Q: What does r2SCAN meta-GGA give for AgPtZr in I4mm, tetragonal?
A: The ε_1 at 633 nm is 9.7 and the imaginary part of the dielectric function at 633 nm is 20.

Q: What does r2SCAN meta-GGA give for Lu5O12Os2 in C2/m, monoclinic?
A: The maximum sphere-projected spin moment is 0.70 Bohr magnetons.

Q: What does r²SCAN shifted to the HSE06 gap give for F5KLiPd in C2/c, monoclinic?
A: The refractive index in the long-wavelength limit is 1.83, the high-frequency dielectric constant is 3.36, the index of refraction at 589 nm is 2.10, the long-wavelength birefringence is 0.737, the Δn at 589 nm is 1.291 and the direct absorption edge (α = 1 μm⁻¹) is 2.64 eV.

Task: estimate the r2SCAN meta-GGA result for the 119Sn Mössbauer parameters of ordered HfNiSn0.5Ge0.5 in Pm, monoclinic.
Answer: mean isomer shift δ with respect to CaSnO3 or SnO2 1.46 mm/s

Q: What does r2SCAN meta-GGA give for CaLa2P6Ru6 in Immm, orthorhombic?
A: The average volume per atom is 17 Å³/atom.

Task: estimate the r2SCAN meta-GGA result for Fe2Pd8Bi in C2/m.
Answer: elastic modulus c44 58.7 GPa, elastic modulus c55 28.7 GPa, elastic modulus c66 60.2 GPa, elastic modulus c15 -14.1 GPa, elastic modulus c25 5.8 GPa and elastic modulus c35 9.0 GPa

Task: estimate the r2SCAN meta-GGA result for MnFeGe in Pnma.
Answer: Ge 4p electron count per atom (filled states) 3.3 and germanium 4p band centre (filled states only, Fermi level at zero) -4.28 eV

Task: estimate the r2SCAN meta-GGA result for BiEu3O14Pb4 in R-3m, rhombohedral.
Answer: m_h* (ab plane) 3.9 mₑ and c-axis hole effective mass 0.93 mₑ

Task: estimate the r2SCAN meta-GGA result for AuPdSc2 in P4/mmm, tetragonal.
Answer: DOS(E_F) 0.65 per eV per atom

Q: What does r²SCAN+rVV10 give for AgGaGe2Se6 in Cc?
A: The shear modulus G is 14.2 GPa, the E is 36.6 GPa, the negative ratio of transverse to axial strain is 0.29, the density ρ is 5.02 g cm⁻³, the incompressibility K is 28.2 GPa and the universal anisotropy index A^U is 1.1.
In experiments on AgGaGe2Se6 (orthorhombic γ-phase, Fdd2), the density is 4.9592 g/cm³ (calculated from X-ray cell).

Q: What does r2SCAN meta-GGA give for Ag6CaF12 in P1, triclinic?
A: The average volume per atom is 15 Å³/atom.

Q: What does r2SCAN meta-GGA give for PdAu2Zn in P4/mmm?
A: The avg. Bader vol. (Pd) is 15.8 Å^3, the avg. Bader vol. (Au) is 18.0 Å^3 and the avg. Bader vol. (Zn) is 11.3 Å^3.

Q: What does r2SCAN meta-GGA give for In8NiY2 in P4/mmm, tetragonal?
A: The partial DOS of Y 4d states at E_F per eV and Y atom is 0.49, the partial DOS of Ni 3d states at E_F per eV and Ni atom is 0.46, the partial DOS of In 5s states at E_F per eV and In atom is 0.091 and the partial DOS of In 5p states at E_F per eV and In atom is 0.24.

Task: estimate the r²SCAN+rVV10 result for C38H32As2 in C2.
Answer: m_h* (∥ b) 14 mₑ and m_h* (15° from a*) 28 mₑ

Task: estimate the r²SCAN+U result for CuO5Se2 in Pbcn, orthorhombic.
Answer: average volume per atom 13 Å³/atom
When CuO5Se2 (C2/c) is measured, the volume is 13.97 Å³/atom (292 K, diffraction).

Task: estimate the r2SCAN meta-GGA result for La3FeSn in P4mm.
Answer: nearest-neighbour La–Fe distance 2.26 Å and nearest-neighbour La–Sn distance 3.68 Å

Task: estimate the r2SCAN meta-GGA result for Cu2Ge2LaY in P-3m1, trigonal.
Answer: DOS(E_F) 0.25 per eV per atom

Q: What does r2SCAN meta-GGA give for MoTa3V in C2/m, monoclinic?
A: The avg. Bader vol. (Ta) is 17.5 Å^3, the avg. Bader vol. (V) is 12.6 Å^3 and the avg. Bader vol. (Mo) is 18.6 Å^3.

Task: estimate the r2SCAN meta-GGA result for PtRuW2 in P4/mmm, tetragonal.
Answer: enthalpy of formation -0.2 eV atom⁻¹

Q: What does r²SCAN+U shifted to the HSE06 gap give for FFeO in P4_2/m, tetragonal?
A: The index of refraction at 589 nm for light polarized perpendicular to the c-axis is 2.03 and the RI at 589 nm (along c) is 2.14.

Task: estimate the r²SCAN+U result for Cl6InMgNp in P-31c, trigonal.
Answer: electric field gradient (EFG) V_zz at magnesium nuclei -0.035 ×10²¹ V/m², EFG asymmetry parameter η at the Mg site 0.00, magnitude of the Mg quadrupole coupling constant 0.166 MHz, highest ν_NQR(Mg) 0.050 MHz, electric field gradient (EFG) V_zz at indium nuclei -0.75 ×10²¹ V/m² and EFG asymmetry parameter η at the In site 0.00

Task: estimate the r2SCAN meta-GGA result for AgCa2Cu2 in C2/c, monoclinic.
Answer: minimum Cu–Cu interatomic distance 2.44 Å, nearest-neighbour Cu–Ag distance 2.67 Å and nearest-neighbour Ca–Cu distance 3.02 Å

Task: estimate the r2SCAN meta-GGA result for CuAgIn in Pnma.
Answer: optical absorption per unit volume of a small spherical particle in water between 400 and 700 nm 13 μm²/μm³ and optical absorption per unit volume of a small spherical particle in water between 700 and 1350 nm 3.3 μm²/μm³

Q: What does r2SCAN meta-GGA give for LaSn3 in P6_3/mmc, hexagonal?
A: The La 5d electron count per atom (filled states) is 2.2, the lanthanum 5d band centre (filled states only, Fermi level at zero) is -2.67 eV, the La 4f electron count per atom (filled states) is 0.2, the lanthanum 4f band centre (filled states only, Fermi level at zero) is -1.13 eV, the Sn 5s electron count per atom (filled states) is 1.5 and the tin 5s band centre (filled states only, Fermi level at zero) is -7.00 eV.